As measured, HfOS (P213) has a = 5.682 Å (single crystal, X-ray diffraction). We ran r2SCAN meta-GGA on HfOS in P2<sub>1</sub>3 and found that its lattice constant a is 5.681 Å, its density is 8.209 g/cm³, its mean distance to the nearest neighbour is 2.240 Å, its shortest distance from Hf to its first shell of neighbours is 2.075 Å and its longest distance from Hf to its first shell of neighbours is 2.075 Å.
In experiments on C6H12N2PdS4 (P-1), a = 6.482, b = 7.034, c = 7.68 Å (295 K, X-ray diffraction, on the paper's own axes). When C6H12N2PdS4 in P-1 (-1% biaxial strain in the (100) plane) is calculated with HSE06+D3, the lattice constant a is 6.519 Å, the lattice constant b is 6.961 Å, the lattice constant c is 7.525 Å, the density is 2.026 g/cm³, the mean distance to the nearest neighbour is 1.274 Å and the shortest distance from Pd to its first shell of neighbours is 2.310 Å.
When Cd<sub>3</sub>ZnS<sub>4</sub> in R-3m is calculated with r2SCAN meta-GGA, the lattice constant a is 3.784 Å, the lattice constant c is 37.33 Å, the density is 5.712 g/cm³ and the mean distance to the nearest neighbour is 2.663 Å.
When NaGaCr2O8 in C2/m (+2.4% biaxial strain in the (100) plane) is calculated with HSE06 hybrid DFT, the lattice constant a is 8.448 Å, the lattice constant b is 5.578 Å, the lattice constant c is 7.120 Å, the density is 3.215 g/cm³, the mean distance to the nearest neighbour is 1.718 Å and the shortest distance from Ga to its first shell of neighbours is 1.957 Å.